Simulation summary

DFT-HSE06 run on In₂AgNaTe₄ (space group I4̄), neutral Na-on-Ag antisite (NaAg), 32-atom cell finished: computed largest energy gap near the Fermi level = 1.601 eV, computed energy gap between occupied and unoccupied states = 1.601 eV
DFT-HSE06 run on LuCa₄B₃O₁₀ (space group Cm), neutral B monovacancy (VB) (site 2 of 2), 36-atom cell finished: computed largest energy gap near the Fermi level = 2.957 eV, computed energy gap between occupied and unoccupied states = 2.358 eV, total spin moment per cell = 1 Bohr magnetons, largest on-site spin moment = 0.567 Bohr magnetons
DFT-PBEsol run on AlScY₂N₄ (space group C2/m), Zr substituting for Y (ZrY), 1 in 8 finished: computed largest energy gap near the Fermi level = 0.207 eV, computed energy gap between occupied and unoccupied states = 0.000 eV
r²SCAN+rVV10 run on Zn₂MgO₃ (space group P3̄m1), neutral Mg monovacancy (VMg), 48-atom cell (remark: doubtful) finished: computed largest energy gap near the Fermi level = 2.352 eV [experiment: Zn2MgO3 (alloy, P63mc): band gap = 3.99 eV (film, optical transmission)]
rev-vdW-DF2 run on tritin tetroxide (space group P2₁/c), Au substituting for Sn (AuSn) (3-fold site), 1 in 12 finished: computed largest energy gap near the Fermi level = 0.408 eV, computed energy gap between occupied and unoccupied states = 0.000 eV [experiment: Sn3O4 (P21/c): band gap = 2.61 eV (nanostructure, diffuse reflectance)]
r²SCAN+rVV10 run on Pb₄S₂SeTe (space group Pm) finished: computed largest energy gap near the Fermi level = 0.461 eV, computed energy gap between occupied and unoccupied states = 0.461 eV
DFT-HSE06 run on Ca2Al2O5 (space group Fmmm) finished: computed largest energy gap near the Fermi level = 5.187 eV, computed energy gap between occupied and unoccupied states = 5.187 eV
DFT-HSE06 run on H₂MnAsO₅ (space group C2/c), neutral H monovacancy (VH), 36-atom cell (remark: not the ground state) finished: computed largest energy gap near the Fermi level = 2.971 eV, computed energy gap between occupied and unoccupied states = 2.971 eV, total spin moment per cell = 15 Bohr magnetons, largest on-site spin moment = 3.468 Bohr magnetons
DFT-HSE06 run on HgCd₂O₃ (space group R3̄m), Tl substituting for Cd (TlCd), 1 in 8 finished: computed largest energy gap near the Fermi level = 0.566 eV, computed energy gap between occupied and unoccupied states = 0.000 eV
optB88-vdW run on AlGaCaS₄ (space group Cmcm) finished: computed largest energy gap near the Fermi level = 1.587 eV, computed energy gap between occupied and unoccupied states = 1.587 eV
DFT-HSE06 run on delafossite CuGaO2 (space group R-3m) finished: computed largest energy gap near the Fermi level = 2.425 eV, computed energy gap between occupied and unoccupied states = 2.425 eV [experiment: band gap = 2.55 eV (powder, optical absorption)]
DFT-PBEsol run on Y3Sc4InN8 (space group P-4m2), O substituting for N (site 2 of 4), 1 in 16 finished: computed largest energy gap near the Fermi level = 0.329 eV, computed energy gap between occupied and unoccupied states = 0.000 eV
HSE03 run on CdGeTeO₆ (space group P312) finished: computed largest energy gap near the Fermi level = 3.525 eV, computed energy gap between occupied and unoccupied states = 3.525 eV
r²SCAN+rVV10 run on SnNiF₆ (space group R3̄), In substituting for Sn (InSn), 1 in 4 finished: computed largest energy gap near the Fermi level = 2.680 eV, computed energy gap between occupied and unoccupied states = 0.000 eV
RS-DDH run on La₂STe₂ (space group Cmc2₁) finished: computed largest energy gap near the Fermi level = 1.908 eV, computed energy gap between occupied and unoccupied states = 1.908 eV
r²SCAN+D3(BJ)-ATM run on Bi₂Ag₃Rb₂Cs (space group R3̄m), Zn substituting for Ag (ZnAg), 1 in 12 finished: computed largest energy gap near the Fermi level = 1.230 eV, computed energy gap between occupied and unoccupied states = 0.000 eV
DFT-HSE06 run on NiBa₄O₆ (space group R3̄c) finished: computed largest energy gap near the Fermi level = 2.573 eV, computed energy gap between occupied and unoccupied states = 2.573 eV
evGW0@r²SCAN run on ZnC₄H₂O₄ (space group C2/c) finished: computed largest energy gap near the Fermi level = 7.026 eV, computed energy gap between occupied and unoccupied states = 7.026 eV
LAK run on Al₅B₂N₇ (space group R3m), C substituting for N (CN) (site 5 of 7), 14.3% C finished: computed largest energy gap near the Fermi level = 1.605 eV, computed energy gap between occupied and unoccupied states = 0.000 eV
DFT-r2SCAN run on TlKSe₃ (space group Cmc2₁) finished: computed largest energy gap near the Fermi level = 0.619 eV, computed energy gap between occupied and unoccupied states = 0.619 eV
DD-RSH-CAM run on NaH₄O₂I (space group P1̄), Cl substituting for I (ClI), 1 in 6 finished: computed largest energy gap near the Fermi level = 6.778 eV, computed energy gap between occupied and unoccupied states = 6.778 eV
HLE16 run on PbRb₂Te₂ (space group Ibam) finished: computed largest energy gap near the Fermi level = 2.232 eV, computed energy gap between occupied and unoccupied states = 2.232 eV
DFT-HSE06 run on Ga₂Sc₂GeO₈ (space group C2/m), neutral O monovacancy (VO) (next to 2 Ga and 1 Ge), 26-atom cell finished: computed largest energy gap near the Fermi level = 2.400 eV, computed energy gap between occupied and unoccupied states = 2.400 eV
r²SCAN+rVV10 run on RhAcH₆ (space group R3̄m), Ti substituting for Rh (TiRh), 1 in 4 finished: computed largest energy gap near the Fermi level = 1.169 eV, computed energy gap between occupied and unoccupied states = 0.686 eV